Crystal; Space group; Case; Method; Average volume per atom [Å³/atom]; observed
B1 quicklime; -; -; MS1; 14; volume = 13.92 Å³/atom (300 K, diffraction)
AgCoTi; I4mm; -; SCAN+rVV10; 14; -
AlB2N2P; I-4m2; +1.5% uniaxial strain along [001]; r²SCAN; 9; -
AgAuLa2; R-3m; -; r²SCAN; 31; -
CaGeMg; F-43m; -; PBEsol+D3; 25; -
Cl4CsGeRb; I4mm; under uniaxial strain of +2% in the [110] direction; TPSSh; 34; -
NiAs-type niobium monosulfide; P63/mmc; (10-10) in-plane biaxial strain of +3%; AM05; 16; unstrained NbS (P63/mmc): volume = 15.42 Å³/atom (diffraction)
FeSi; Pm-3m; +1% biaxial strain in the (111) plane; PET-MAD-S 1.6 (machine-learned potential); 10; -
Ag2GaGeSr; I4mm; -; LDA+U; 20; -
Cu2InTa; Fm-3m; (110) in-plane biaxial strain of +1%; r²SCAN; 15; -
CuRuY; Imma; (001) in-plane biaxial strain of +1%; r²SCAN; 17; -
SrCa2TeO6; R-3; -; r2SCAN+D4; 14; -